First-principles data

[MS-B86bl] Hf2ZrGa3Al6 [Fmmm], +1.6% biaxial strain in the (001) plane: volume = 17.8 Å³ per atom
[DFT (LDA)] MgSc₂Se₄ [R3m]: reciprocal of the direction-averaged inverse hole effective mass = 0.416 mₑ
[PET-OMat-S (machine-learned potential)] CdZn6S7 [R3m], +1.8% shear strain between [11-20] and [0001]: strain energy E_s = 0.582 meV atom⁻¹, τ = 0.482 GPa
[r2SCAN+D3(BJ)] GaInSe₂Te [Cm]: volume = 27.9 Å³ per atom
[DFT-PBEsol] Al₂Ni₃Y [Cmmm] (remark: without LO-TO splitting): maximum zone-center phonon frequency (no LO-TO splitting) = 463 cm^-1
[DFT-PBEsol] Al₃YO₆ [R3], +1.5% strain applied along the [0001] axis (remark: without LO-TO splitting): maximum zone-center phonon frequency (no LO-TO splitting) = 734 cm^-1
[DFT-PBEsol] HfTa₃C₄ [Pmmm] (remark: without LO-TO splitting): maximum zone-center phonon frequency (no LO-TO splitting) = 680 cm^-1
[DFT-r2SCAN] Cs3GaF6 [P-1]: bulk modulus B_0 = 35 GPa
[optB88-vdW] RhIn [R-3m]: volume = 17.3 Å³ per atom [experiment: RhIn (Pm-3m): volume 16.32 Å³/atom (diffraction)]
[MACE-MPA-0 (machine-learned potential)] ordered ZnS₀.₄Se₀.₄Te₀.₂ [R3m], +1.5% equibiaxial strain in (101̄0): volume = 23.8 Å³ per atom
[r2SCAN+SOC] Pb₂AgLiI₆ [R3], P = 8 GPa: volume = 30.4 Å³ per atom
[DFT (LDA)] lithium tetrathioantimonate (Li₃SbS₄) [I4̄2m]: volume = 20.6 Å³ per atom
[MACE-MPA-0 (machine-learned potential)] ordered La₃N₂Se₀.₅S₀.₅ [C2/m]: enthalpy of formation = -1.63 eV atom⁻¹
[DFT-PBEsol] Ta2Mn3Be [R-3m]: volume = 12.3 Å³ per atom
[GAM] AlGa₅P₂As₄ [R3], +3.6% strain applied along the [11̄00] axis: calculated band gap = 0.54 eV
[DFT-HSE06] Nb6C2O3N [Cm]: enthalpy of formation = -1.34 eV atom⁻¹
[vdW-DF] ScRbSe₂ [R3̄m]: elastic-constant Debye temperature T_D = 265.8 K
[DFT-PBEsol] Ni₃RuGe₂ [P4mm]: Drude plasma energy ħω_p averaged over directions = 2.757 eV, in-plane Drude plasma frequency = 2.768 eV, intraband plasma energy for polarisation parallel to the c axis = 2.735 eV, product of resistivity and electron mean free path, averaged over directions = 15.73 10⁻¹⁶ Ω m², in-plane ρ_0 × λ (⊥ c) = 14.95 10⁻¹⁶ Ω m², c-axis resistivity–mean free path product = 17.56 10⁻¹⁶ Ω m²
[DFT-r2SCAN] AuSr₂ [Cmce] (remark: without LO-TO splitting): maximum zone-center phonon frequency (no LO-TO splitting) = 108 cm^-1
[EAM (force field)] Pt₂Ta₃ [Fmmm] (remark: doubtful: it relaxed to a cell whose proportions differ from the given one's by over 8%): ω_max(Γ) of the simulation cell = 160.7 cm^-1
[BEEF-vdW] In₂YKI₃Cl₃ [P1] (remark: doubtful: the cell and its end members may not have kept one structure): formation energy referenced to the R3 phases of KYIn₂Cl₆ and KYIn₂I₆ = 1.330 meV atom⁻¹
[LDA (VWN)] HfY₂As₃ [P3̄m1], cell parameters taken from Y₂HfP₃: density of electronic states g(E) within roughly 0.2 eV on either side of the Fermi level = 0.275 states/eV per atom
[HISS] CuPtY₂ [Amm2]: calculated band gap = 0.00 eV
[PET-MAD-S 1.6 (machine-learned potential)] Al₄CuRu [R3̄m]: lowest optical-branch frequency at the BZ center (negative for an imaginary mode) = 99.98 cm^-1
[DFT-PBEsol] β-aluminium titanate: volume = 10.2 Å³ per atom
[PET-MAD-S 1.6 (machine-learned potential)] TiSi2C3 [Pmm2]: enthalpy of formation = -0.24 eV atom⁻¹
[DFT-PBEsol] AuNi₃Ca₂ [R3̄m]: lowest optical-branch frequency at the BZ center (negative for an imaginary mode) = 111.8 cm^-1
[DFT-PBEsol] SnSr₂Te₃ [Immm]: lowest optical-branch frequency at the BZ center (negative for an imaginary mode) = -37.32 cm^-1
[DFT-HSE06] ZrWMo2 [Fm-3m] (remark: doubtful: it includes the strain energy of another functional's geometry): enthalpy of formation = 0.03 eV atom⁻¹
[DFT-PBEsol] PbSn₂Ca₃Se₆ [C2/m] (remark: without LO-TO splitting): maximum zone-center phonon frequency (no LO-TO splitting) = 177 cm^-1
[DFT-r2SCAN] BaSrBi2S5 [Cm], +2.4% shear strain between [100] and [010]: lowest optical-branch frequency at the BZ center (negative for an imaginary mode) = 49.94 cm^-1, relative permittivity ε_r (electronic contribution, averaged over directions) = 8.323, n_∞ (orientational average) = 2.885
[DFT-PBEsol] PdZr [P4/nmm]: lowest optical-branch frequency at the BZ center (negative for an imaginary mode) = 110.5 cm^-1